First-principles data

| Crystal | Symmetry | Case | lab value | Theory | Remark | Result |
|---|---|---|---|---|---|---|
| MgO2 | Pa-3 | - | - | TM | doubtful | hole eff. mass (directional harmonic avg.) 3.789 m_e |
| ZrNiSi3 | Cmmm | - | - | PBEsol | - | formation energy per atom -0.71 eV per atom |
| CaFe2Si2 | I4/mmm | [001] axis strained uniaxially by -3% | - | HSE06 | doubtful | mean atomic volume 16.5 A^3/atom |
| V6Cr5In | Immm | - | - | HISS | doubtful: the average over energy may be far from the value at the Fermi level itself, and can even change the other way | electronic density of states near the Fermi level (within about 0.4 eV) 0.556 states/eV per atom |
| Ba2ZnBi2 | Cmc21 | at the lattice parameters of Ba2CdBi2 | - | HSE06 | - | mean nearest-neighbour distance 3.182 angstrom; average Zn-site bond length (4 nearest neighbors) 3.005 angstrom |
| SrSn2NiF8 | P2/m | - | - | HSE06 | - | net spin moment 0.17 μB/atom |
| LaGa2Sb | P4/mmm | - | - | TM | doubtful | average Fermi velocity 6.290 10⁵ m/s |
| Au2AgSn4 | R-3m | at the lattice parameters of Pt2AgSn4 | - | WC | - | electronic density of states near the Fermi level (within about 0.2 eV) 0.391 states/eV per atom |
| PdTaF6 | C2/m | - | - | r2SCAN+rVV10 | - | electronic density of states near the Fermi level (within about 0.2 eV) 0.575 states/eV per atom |
| MgTaO2 | C2/m | - | - | r2SCAN+rVV10 | doubtful: it includes the strain energy of another functional's geometry | formation energy per atom -2.36 eV per atom |
| SrAu4As4 | I4/m | - | - | SOGGA | - | electronic density of states near the Fermi level (within about 0.2 eV) 0.258 states/eV per atom |
| Cs2N3I | P4/mbm | - | - | SevenNet-0 (machine-learned potential) | - | single-crystal elastic constant C44 3.84 GPa; Hill-averaged Poisson ratio 0.242; polycrystalline longitudinal sound velocity 2.064 km s⁻¹; isotropic aggregate VS 1.204 km s⁻¹; Debye temperature (elastic) 124.5 K |
| Ag3Cu3Sn2 | R3m | 4.5 GPa | - | r2SCAN | - | mean atomic volume 15.9 A^3/atom |
| Ta2Ni3 | P4/nmm | - | - | SevenNet-l3i5 (machine-learned potential) | - | single-crystal elastic constant C44 71.57 GPa; Hill-averaged Poisson ratio 0.394 |
| B2PAs | R3m | -1.2% biaxial strain in the (10-10) plane | - | PBEsol | - | electron effective mass m* 0.30 m_e |
| NiZn2Cu4 | R3m | on the lattice of NiAg2Cu4 | - | r2SCAN | - | electronic density of states near the Fermi level (within about 0.2 eV) 0.445 states/eV per atom |
| Ti2CoAl5 | C2/m | - | - | HSE06 | - | lowest zone-center optical phonon frequency (negative if imaginary) -109.7 cm^-1 |
| TiSiC2 | P63mc | -1.5% uniaxial strain along [11-20] | - | mBJ | - | electron effective mass m* 0.82 m_e |
| rutile vanadium dioxide | P42/mnm | [110] axis strained uniaxially by -0.75% | unstrained VO2 (P42/mnm): volume = 9.77 Å³/atom (diffraction) | MACE-MPA-0 (machine-learned potential) | - | mean atomic volume 10.3 A^3/atom |
| Sc3Au2Cu | P-3m1 | - | - | PBEsol | - | bulk modulus B 110 GPa |
| Hg4Mg3Se2Te5 | R3m | - | - | SOGGA | - | mean atomic volume 31.8 A^3/atom |
| WRh7 | Fm-3m | - | - | mBEEF | - | formation energy per atom -0.13 eV per atom |
| HgSnBi2 | P42/mmc | - | - | HISS | doubtful: it includes the strain energy of another functional's geometry | E − E(Fm-3m ordering) -1.632 meV/atom |
| CoAu2SnIn | P3m1 | magnetic ordering: ferromagnetic | - | TM | - | calculated Eg 0.00 eV |
| Li2CdGeSe2Te2 | Fmm2 | - | - | r2SCAN | - | electron effective mass m* 0.27 m_e |
| MgPbHg2Te4 | I-42m | - | - | optB88-vdW | - | formation energy per atom -0.35 eV per atom |
| Cu8Ga | I4/mmm | +2% uniaxial strain along [001] | - | PET-OMat-S (machine-learned potential) | - | mean atomic volume 12.2 A^3/atom |
| CoIn3 | P42/mnm | [110] axis strained uniaxially by +0.75% | - | PBEsol | - | energy difference ΔE with respect to the unstrained lattice 0.431 meV/atom; uniaxial tensile stress (negative in compression) 0.923 GPa |
| Cu5Ir | Amm2 | - | - | PET-OMat-S (machine-learned potential) | - | mean atomic volume 12.4 A^3/atom |
| BaPd2Si2 | P4/nmm | - | - | PBEsol | - | mass per unit volume 6.969 g/cc; mean nearest-neighbour distance 2.652 angstrom; lattice parameter a 4.337 angstrom; c lattice constant 10.29 angstrom; average Ba-site bond length (18 nearest neighbors) 3.408 angstrom |
| Sn3Si2GeN8 | Cm | - | - | GW (G0W0@r2SCAN) | - | calculated Eg (direct) 2.344 eV |
| Pd3Ni3Ag2AuSn6 | R3 | -1% biaxial strain in the (10-10) plane | - | HSEsol | - | electronic density of states near the Fermi level (within about 0.4 eV) 0.263 states/eV per atom; energy difference ΔE with respect to the unstrained lattice 1.932 meV/atom; avg. in-plane stress (+ = tension) -2.068 GPa |